* rhombohedral barium titanium oxide (space group R3m, no. 160), under uniaxial strain of -3% in the [0001] direction: DFT-LDA volume 12.2 Å³/atom [lab value: unstrained BaTiO3 (R3m): volume = 12.84 Å³/atom (diffraction)]
* Nb2Mo3 (space group R-3m, no. 166): r2SCAN meta-GGA (remark: without LO-TO splitting) highest zone-center phonon 245 cm-1
* scandium(III) bromide (ScBr3) (space group Pm-3m, no. 221): DFT (PBE) (remark: doubtful) hole mass (harmonic mean over directions) 1.355 m_e
* Cd2STe (space group P-4m2): GW (G0W0@PBE) calculated band gap 1.09 eV
* B4 zinc monoxide: r2SCAN+rVV10 volume 11.8 Å³/atom [lab value: volume = 11.90 Å³/atom (298 K, diffraction)]
* MgAl2O4 spinel (space group Fd-3m), -3% uniaxial strain along [001], other dimensions held: DFT (PBEsol) (remark: doubtful) hole mass (harmonic mean over directions) 2.580 m_e
* NaAlGe (space group P4/nmm): PW91 formation energy -0.22 eV/atom
* Li5Mg3 (space group Cmmm, no. 65): MEAM (force field) (remark: doubtful: the cell and its end members may not have kept one structure) energy of mixing from Mg and Li in the P63/mmc structure -39.19 meV/atom
* AgNCO (space group R3m, no. 160): PET-OMAD-S (machine-learned potential) volume 14.5 Å³/atom
* MgZnSSe (space group P3m1, no. 156), -1.5% (0001) biaxial strain: DFT (PBEsol) volume 22.0 Å³/atom
* L12 TaIr3 (space group Pm-3m): DFT (PBEsol) density of states within about 0.4 eV of the Fermi level 0.395 states/eV per atom, shear modulus (Hill average) 231.3 GPa, Young's modulus (Hill average) 571.4 GPa, elastic constant C11 591.5 GPa, elastic constant C12 243.0 GPa, elastic constant C44 279.7 GPa
* rock-salt LuS (space group Fm-3m), +1.5% biaxial strain in the (001) plane: DFT (PBE) calculated band gap 0.00 eV